compound	symmetry	case	functional	remark	result	observed
Zr4TiIn5	P4/mmm	neutral Zr vacancy (site 2 of 2), 40-atom cell	SOGGA	-	D(E) averaged from about 0.4 eV below to about 0.4 eV above EF 0.731 states/eV per atom	-
Sr3TaNbO8	R3m	-	HSE06	-	energy at which optical absorption first reaches 10 per micrometre 6.894 eV; R(589 nm) 8.809 %; refractive index at 589 nm 1.844; extinction coefficient at 589 nm 0.000; refractive index at 193 nm 2.329	-
Sr2CaMoO6	P2_1/c	tantalum dopant on a molybdenum site, substitution level 1/4	r²SCAN	-	calculated largest energy gap near the Fermi level 2.732 eV; calculated gap between the highest occupied and lowest unoccupied levels 0.034 eV	undoped Sr2CaMoO6 (P21/c): band gap = 2.7 eV (powder, diffuse reflectance)
NbRuIr2	P4/mmm	neutral Ir vacancy, 32-atom cell	r2SCAN+D3(BJ)+SOC	-	D(E) averaged from about 0.4 eV below to about 0.4 eV above EF 0.709 states/eV per atom	-
Zr2Ta2Rh	I4/mmm	(101) face, film thickness 13.0 Å	r²SCAN	-	calculated electronic band gap 0.00 eV	-
V8W	I4/mmm	(101) face, film thickness 8.5 Å	HSEsol	-	work function 3.90 eV	-
monoclinic Pt3Si	-	indium dopant on a silicon site, substitution level 1/8	r²SCAN	-	cell length a 7.810 Å; lattice parameter b 7.835 Å; c-axis lattice parameter 5.444 Å; doped-site bond distance d_avg, averaged over the 6 nearest neighbours 2.652 Å; change in average atomic volume 1.287 %	-
Sr3CaCd4P6	Cm	-	HSE06	-	crystallographic density Dx 4.631 g cm⁻³; average distance from each atom to its closest neighbor 2.684 Å; cell length a 16.12 Å; lattice parameter b 4.317 Å; c-axis lattice parameter 11.97 Å; β angle of the conventional unit cell 126.1 deg	-
InGeO3	P-31m	-	SevenNet-0 (machine-learned potential)	-	formation energy from the elements -1.49 eV per atom	-
YZrZn	Cmcm	Sc substituting for Zr, 1 in 12	r²SCAN	-	cell length a 3.425 Å; lattice parameter b 15.90 Å; c-axis lattice parameter 5.014 Å; doped-site bond distance d_avg, averaged over the 12 nearest neighbours 3.270 Å; change in average atomic volume 0.197 %	-
Mo2TiSe3Te3	Cm	-	rev-vdW-DF2	-	average volume per atom 23.3 Å³ per atom	-
LaAg5	F-43m	neutral interstitial nitrogen, 24-atom supercell	LDA	-	D(E) averaged from about 0.4 eV below to about 0.4 eV above EF 0.455 states/eV per atom	-
Ga2Al3P5	I-4m2	sulfur dopant on a phosphorus site (site 1 of 3), substitution level 1/25	PBEsol	doubtful	substitution energy 0.08 eV	-
Sc8SnSb5	I-4	As substituting for Sb (site 1 of 2), 1 in 10	PBEsol	-	substitution energy -0.55 eV	-
Zn2Ge2Sb3P	C2	-	HSE06	doubtful	CBM effective mass 0.05 m0	-
RuCu4Al5	Cm	neutral aluminum vacancy (next to 5 Al, 4 Cu and 2 Ru), 30-atom supercell	PBEsol	-	D(E) averaged from about 0.4 eV below to about 0.4 eV above EF 0.360 states/eV per atom	-
SrCaTe4	P4/nbm	lutetium dopant on a strontium site, 12.5% Lu-doped	r²SCAN	-	cell length a 6.963 Å; c-axis lattice parameter 8.182 Å; doped-site bond distance d_avg, averaged over the 8 nearest neighbours 3.197 Å; change in average atomic volume -1.131 %	-
Ba2Rh	P-3m1	(11-20) face, film thickness 11.1 Å	PBEsol	-	surface energy γ 0.34 J m-2	-
Ca	-	(0001) film, ≈13 Å thick, Ca → Cd substitution at the outermost Ca sites	PBEsol	-	D(E) averaged from about 0.2 eV below to about 0.2 eV above EF 0.982 states/eV per atom	-
Rh4NiZnIn2	P4/mmm	silver dopant on a zinc site, substitution level 1/4	PET-OMat-S (machine-learned potential)	-	substitution energy 1.32 eV	-
In3P2As	Cc	-	r²SCAN	-	CBM effective mass 0.05 m0	-
In2PAs	Pmn2_1	(010) face, film thickness 17.0 Å	PET-MAD-S 1.6 (machine-learned potential)	-	surface energy γ 0.59 J m-2	-
Ag4Zn2Al	Cmmm	-	HISS	doubtful	D(E) averaged from about 0.4 eV below to about 0.4 eV above EF 0.219 states/eV per atom	-
Hf3Ru2Ni	P4/mmm	-	r²SCAN	-	average volume per atom 16.5 Å³ per atom	-
Ti6In2N	P4/mmm	tin dopant on a titanium site (14-fold site), 16.7% Sn-doped	PBEsol	-	D(E) averaged from about 0.4 eV below to about 0.4 eV above EF 1.078 states/eV per atom	-
VRh	P2/m	(001) face, film thickness 13.0 Å	PBEsol	-	work function 4.86 eV	-
Fe13Co2Ni	P4/mmm	manganese dopant on a cobalt site (site 1 of 2), substitution level 1/4	r2SCAN+rVV10	-	D(E) averaged from about 0.4 eV below to about 0.4 eV above EF 0.514 states/eV per atom; spin polarization ratio near the Fermi energy -47.07 %; total magnetic moment per cell 80.35 μB; largest on-site spin moment 3.365 μB	-
La2Ti2O7	C2/m	(110) face, film thickness 5.8 Å	MACE-MPA-0 (machine-learned potential)	-	surface energy γ 0.82 J m-2	-
RaAg2SiSe4	I222	(001) face, film thickness 12.5 Å	r²SCAN	-	surface energy γ 0.31 J m-2	-
IrRhZnSn	-	(110) film, ≈9 Å thick, Ir → Pt substitution at the outermost Ir sites	HSE06	-	calculated electronic band gap 0.00 eV	-
wurtzite CdTe	P6_3mc	(10-10) face, film thickness 7.9 Å	r²SCAN	-	valence band maximum below the vacuum level 5.56 eV	CdTe (F-43m): ionisation energy = 5.78 eV
triclinic CaGe2O5	-	sodium dopant on a germanium site (site 1 of 3), substitution level 1/8	evGW0@r2SCAN	-	calculated largest energy gap near the Fermi level 3.317 eV; calculated gap between the highest occupied and lowest unoccupied levels 3.317 eV	-